We ran LDA (VWN) on Bi₂O₂S (Pnnm) and found that its calculated smallest direct gap is 1.194 eV.
We ran r²SCAN on ordered Ga₀.₃₇₅Al₀.₆₂₅P (P3m1) and found that its calculated smallest direct gap is 2.147 eV.
When BeZn4SeTe4 (Imm2) is calculated with HSE06, the calculated smallest direct gap is 2.348 eV.
We ran HISS+SOC on InGa₃AlAs₅ (R3m) and found that its calculated smallest direct gap is 1.105 eV.
When Na2PdC2 (P-3m1) is calculated with HSE06, the calculated smallest direct gap is 1.766 eV. In experiments on Na2PdC2 (P-3m1), the smallest direct gap is 2.09 eV (powder, diffuse reflectance).
When LaSF (P-6m2) is calculated with B3PW91, the calculated smallest direct gap is 2.968 eV. In experiments on LaSF (P4/nmm), the band gap is 2.8 eV (optical absorption edge).
We ran HSE06 on InGaPAs (P222₁) and found that its calculated smallest direct gap is 1.183 eV.
When Al₃As₂Sb (P3m1) is calculated with WC, the calculated smallest direct gap is 0.594 eV.
When GaAl₂N₃ (P4/nmm) (+1.2% equibiaxial strain in (110)) is calculated with PBEsol, the calculated smallest direct gap is 2.273 eV. As measured, GaAl2N3 (alloy, P63mc) has a band gap of 4.87 eV (film, optical transmittance and reflectance).
We ran HSE06 on In₅AlN₆ (P31m) and found that its calculated smallest direct gap is 1.326 eV.
When TlRbHgTe (F-43m) is calculated with WC, the calculated smallest direct gap is 1.198 eV.
We ran r²SCAN on CsIrS₂ (P6₃/mmc) and found that its calculated smallest direct gap is 1.620 eV.
We ran r²SCAN on MgCdSnS3 (P3m1) and found that its calculated smallest direct gap is 1.544 eV.
When Ag₂BiGaS₄ (I4̄) (cell parameters taken from Ag₂BiGaSe₄) is calculated with HSE06, the calculated smallest direct gap is 2.619 eV.
We ran PBEsol on Ag₂ZnSiO₄ (Pc) and found that its calculated smallest direct gap is 0.642 eV.
When MgTeO₄ (I4̄) is calculated with HSE06, the calculated smallest direct gap is 5.058 eV.
We ran GW (G0W0@r2SCAN) on BiGaO₃ (R3c) and found that its calculated smallest direct gap is 4.403 eV.
We ran MN12-SX on ZrO2 (Pca21) and found that its calculated smallest direct gap is 5.966 eV. Experiment gives ZrO2 (monoclinic, P21/c) a smallest direct gap of 5.3 eV (electron energy loss spectroscopy).
We ran r2SCANh on LuZr2NbO8 (I-4) and found that its calculated smallest direct gap is 5.016 eV.
When Ag₂ZnSnS₄ (I4̄2m) is calculated with sX-LDA, the calculated smallest direct gap is 1.152 eV.
We ran r2SCAN+D3(BJ)-ATM+SOC on Ga₂TeS₄ (C2/m) and found that its calculated smallest direct gap is 1.691 eV.
When GaAlBN3 (Imm2) is calculated with rSCAN, the calculated smallest direct gap is 3.997 eV.
When Ba₃Y₄O₉ (R3̄) is calculated with PBEsol, the calculated smallest direct gap is 3.634 eV. When Ba3Y4O9 (R3) is measured, the band gap is 5.59 eV (powder, diffuse reflectance).
We ran HSE06 on B₅N₃PAs (Imm2) and found that its calculated smallest direct gap is 1.167 eV.